According to r2SCAN+rVV10, SnSb2Te4 (space group R-3m) (-2.4% biaxial strain in the (0001) plane) (remark: without LO-TO splitting) has a highest zone-center phonon of 177 cm-1. In experiments on unstrained SnSb2Te4 (R-3m), the highest zone-centre phonon is 160.9 cm⁻¹ (Raman scattering).
At the PET-OMat-S (machine-learned potential) level, the Sc-La-Cu compound Sc₂LaCu (space group P4mm) (remark: without LO-TO splitting) shows a highest zone-center phonon of 192 cm-1.
According to PET-OMat-S+D3(BJ) (machine-learned potential), hafnium zirconium tin selenide (Hf₂ZrSnSe₈) (space group P3m1) (remark: without LO-TO splitting) has a highest zone-center phonon of 263 cm-1.
According to DFT (r2SCAN), AuF₃ (auric fluoride) (space group P6₃22) (remark: without LO-TO splitting) has a highest zone-center phonon of 500 cm-1.
At the rVV10 level, VF₂Cl₂ (space group P2/c) (at 3 GPa) (remark: without LO-TO splitting) shows a highest zone-center phonon of 591 cm-1.
At the DFT (LDA) level, Heusler InNi₂Ti (remark: without LO-TO splitting) shows a highest zone-center phonon of 228 cm-1.
At the DFT (r2SCAN) level, BaAgSi2P3 (space group P21/m) (remark: without LO-TO splitting) shows a highest zone-center phonon of 497 cm-1.
According to GFN1-xTB (tight binding), Ga₄NAs₃ (space group Amm2) (on the lattice of Al4NAs3) (remark: doubtful: it relaxed to a cell whose proportions differ from the given one's by over 8%; without LO-TO splitting) has a highest zone-center phonon of 413 cm-1.
At the DFT-PBEsol level, Pd₂SrSiP (space group I4mm) (on the lattice of SrPd2GeP) (remark: without LO-TO splitting) shows a highest zone-center phonon of 311 cm-1.
According to DFT-PBEsol, cubic perovskite HgCsF₃ (space group Pm-3m) (-2.4% biaxial strain in the (111) plane) (remark: without LO-TO splitting) has a highest zone-center phonon of 382 cm-1.
According to hybrid DFT (HSE06), cesium gold bromide (Cs₄AuBr₃) (space group Cmmm) (remark: without LO-TO splitting) has a highest zone-center phonon of 77 cm-1.
According to PET-OMat-S (machine-learned potential), the Pd-Ni-In compound PdNiIn₂ (space group Fm-3m) (remark: without LO-TO splitting) has a highest zone-center phonon of 146 cm-1.
At the SevenNet-l3i5 (machine-learned potential) level, Zr3Sc3Ru2Pd4 (space group I4/mmm) (remark: without LO-TO splitting) shows a highest zone-center phonon of 233 cm-1.
According to r2SCAN+D3(BJ), TeCl₃ (space group Cm) (remark: without LO-TO splitting) has a highest zone-center phonon of 322 cm-1.
At the DFT-PBEsol level, Ga5P4Sb (space group I-4) (remark: without LO-TO splitting) shows a highest zone-center phonon of 375 cm-1.
At the r2SCAN+D3(BJ)-ATM level, KN₃ (potassium azide) (space group R-3m) (+4.5% shear strain between [1-100] and [11-20]) (remark: without LO-TO splitting) shows a highest zone-center phonon of 2152 cm-1. Experimentally, unstrained KN3 (I4/mcm) has a highest zone-centre phonon of 2030 cm⁻¹ (powder, IR spectroscopy).
According to DFT-PBEsol, ZnGeN₂ (zinc germanium dinitride) (space group R-3m) (remark: without LO-TO splitting) has a highest zone-center phonon of 628 cm-1. As measured, ZnGeN2 (Pna21) has a highest zone-centre phonon of 785.9 cm⁻¹ (single crystal, polarized micro-Raman).
At the DFT (r2SCAN) level, Ta₂Si (ditantalum silicide) (space group I4/mcm) (+2.4% biaxial strain in the (110) plane, other dimensions held) (remark: without LO-TO splitting) shows a highest zone-center phonon of 405 cm-1.
At the DFT-PBEsol level, Cu₃FeC₆N₆ (space group P-31m) (remark: without LO-TO splitting) shows a highest zone-center phonon of 2167 cm-1.
According to DFT (LDA), CuYOSe (space group P4/nmm) (remark: without LO-TO splitting) has a highest zone-center phonon of 542 cm-1.
According to DFT (r2SCAN), Ca₄AsSe₂Cl (space group I4/mmm) (remark: without LO-TO splitting) has a highest zone-center phonon of 222 cm-1.
At the DFT-PBEsol level, Zn2SnSe4 (space group I-4) (at 6 GPa) (remark: without LO-TO splitting) shows a highest zone-center phonon of 263 cm-1.
At the PET-OMAD-S+D3(BJ) (machine-learned potential) level, Ga2Se2S (space group Cm) (-1.5% biaxial strain in the (100) plane) (remark: without LO-TO splitting) shows a highest zone-center phonon of 350 cm-1.
According to SevenNet-l3i5 (machine-learned potential), NbVMo4 (space group Cmmm) (remark: without LO-TO splitting) has a highest zone-center phonon of 226 cm-1.